With PBE+D3(BJ), we obtain for diamond (carbon) (+2% biaxial strain in the (001) plane) a volume of 5.9 Å³ per atom. Experimentally, unstrained C (Fd-3m) has a volume of 5.67 Å³/atom (diffraction).

With PW91, we obtain for fluorite-type PtSn2 a volume of 23.5 Å³ per atom. In the lab, it shows a volume of 22.25 Å³/atom (diffraction).